DFT results

At the PBEsol level, rhombohedral Mg2Al3GaO8 [R-3m, no. 166] shows a volume of 9.7 Å³ per atom.

At the PET-OMat-S (machine-learned potential) level, cubic SmRh3C [Pm-3m, no. 221] shows a volume of 14.9 Å³ per atom.

At the PET-OMat-S (machine-learned potential) level, Zr6NiGa2 [P-62m] shows a volume of 20.0 Å³ per atom.

According to HSE06, rhombohedral PdIn [R-3m, no. 166] has a volume of 18.3 Å³ per atom.

According to PBEsol, orthorhombic CoAl3 [Cmcm, no. 63] has a volume of 13.5 Å³ per atom.

According to BEEF-vdW, tetragonal InO [I4/mmm, no. 139] has a volume of 19.3 Å³ per atom.

In the lab, Ta2O5 (Pmmm) at ambient pressure shows a volume of 12.73 Å³/atom (diffraction). According to PBEsol, orthorhombic Ta2O5 [Cmmm, no. 65] (6 GPa) has a volume of 13.5 Å³ per atom.

At the PET-OMat-S (machine-learned potential) level, tetragonal TiRu2Al3 [P4/mmm, no. 123] shows a volume of 14.6 Å³ per atom.